Computed values

## hexagonal Ca3Ag3Sb2As (space group P-62m)
PET-OMAD-S+D3(BJ) (machine-learned potential) results
volume per atom: 21.6 Å3/atom

## trigonal In2AsSb (space group P3m1)
MACE-MPA-0 (machine-learned potential) results
volume per atom: 32.9 Å3/atom

## monoclinic TaNb3O10 (space group Cm)
SevenNet-l3i5 (machine-learned potential) results
volume per atom: 14.4 Å3/atom

## monoclinic In2Ga2PAs3 (space group Cm)
GGA-PBEsol results
volume per atom: 24.7 Å3/atom

## orthorhombic Ga3P2As (space group Cmc2_1)
PET-MAD-S 1.6 (machine-learned potential) results
volume per atom: 21.1 Å3/atom

## monoclinic TaAsO (space group P2_1/c)
r²SCAN results
volume per atom: 15.5 Å3/atom

## thortveitite-type Cd2V2O7
PET-OMat-S (machine-learned potential) results
volume per atom: 14.9 Å3/atom
observed: Cd2V2O7 (P-1): volume 12.79 Å³/atom (296 K, diffraction)

## SnO2 (space group P-3m1)
SevenNet-l3i5+D3(BJ) (machine-learned potential) results
volume per atom: 13.3 Å3/atom
observed: SnO2 (P42/mnm): volume 11.92 Å³/atom (diffraction)

## 3C-GaP
GGA-PBE results
volume per atom: 20.9 Å3/atom
observed: volume 20.24 Å³/atom (diffraction)

## trigonal PtNi2CuAl6 (space group P3m1)
r²SCAN results
volume per atom: 14.5 Å3/atom

## orthorhombic GeSnSiN4 (space group I2_12_12_1)
SevenNet-l3i5 (machine-learned potential) results
volume per atom: 12.2 Å3/atom

## otavite (CdCO3) (space group R-3c)
PET-MAD-S 1.6 (machine-learned potential) results
volume per atom: 11.5 Å3/atom
observed: volume 11.39 Å³/atom (diffraction)

## trigonal Ge3C (space group P3m1)
PET-MAD-S 1.6 (machine-learned potential) results
volume per atom: 17.0 Å3/atom

## monoclinic Mo3ReS5Te3 (space group Cm)
PBE+D3(BJ) results
volume per atom: 19.6 Å3/atom

## monoclinic InGa4Al3Sb4As4 (space group Pm)
GGA-PBEsol results
volume per atom: 26.3 Å3/atom

## tetragonal BaTiO3 (space group P4mm)
GGA-PBEsol results
volume per atom: 13.0 Å3/atom
observed: volume 12.81 Å³/atom (298 K, diffraction)

## cubic ZnNi2O4 (space group Fd-3m)
MACE-MPA-0 (machine-learned potential) results
volume per atom: 10.2 Å3/atom

## monoclinic In2AlGa5N2As6 (space group Cm)
PET-OMAD-S (machine-learned potential) results
volume per atom: 20.6 Å3/atom

## monoclinic Zr2GeSiO8 (space group Pm)
GGA-PBEsol results
volume per atom: 10.7 Å3/atom

## rock-salt AlN
rVV10 results
volume per atom: 8.6 Å3/atom
observed: AlN (P63mc): volume 10.43 Å³/atom (diffraction)

## orthorhombic Ru3Co (space group Imm2)
PET-OMat-S (machine-learned potential) results
volume per atom: 13.0 Å3/atom

## rhombohedral AuCd (space group R-3m)
GGA-PBEsol results
volume per atom: 18.3 Å3/atom
observed: AuCd (Pm-3m): volume 18.30 Å³/atom (diffraction)

## monoclinic ZrSnS4 (space group P2/m)
PET-MAD-S 1.6+D3(BJ) (machine-learned potential) results
volume per atom: 23.0 Å3/atom

## monoclinic ScIn2Cu3O6 (space group C2/m)
MACE-MPA-0 (machine-learned potential) results
volume per atom: 14.0 Å3/atom